| crystal | symmetry | case | measured | functional | result |
|---|---|---|---|---|---|
| Mn$_{2}$CaP$_{2}$ | I4/mmm | +1% biaxial strain in the (001) plane, other dimensions held | unstrained Mn2CaP2 (P-3m1): ordered moment = 4.2 μB (single crystal, for Mn, 6 K, single-crystal neutron diffraction) | LDA | electronic DOS in a window of about ±0.2 eV centered on the Fermi energy 0.797 states/eV per atom; spin polarization near E$_{F}$ -27.83 %; maximum site-projected spin moment 0.832 μB |
| SnRh | Pm-3m | - | - | HSEsol | electronic DOS in a window of about ±0.2 eV centered on the Fermi energy 0.510 states/eV per atom; average band velocity magnitude at E$_{F}$ 6.981 10⁵ m/s |
| Li2Ba2SbBi | P-6m2 | - | - | LDA | harmonic average of the effective mass of holes over crystal directions 0.173 mₑ |
| body-centered cubic V | - | +2.25% uniaxial strain along [111], other dimensions held | - | r2SCAN | average nearest-neighbor distance 2.590 angstrom; minimum first-shell coordination distance d$_{min}$ of V 2.590 angstrom; maximum first-shell bond length around vanadium 2.642 angstrom |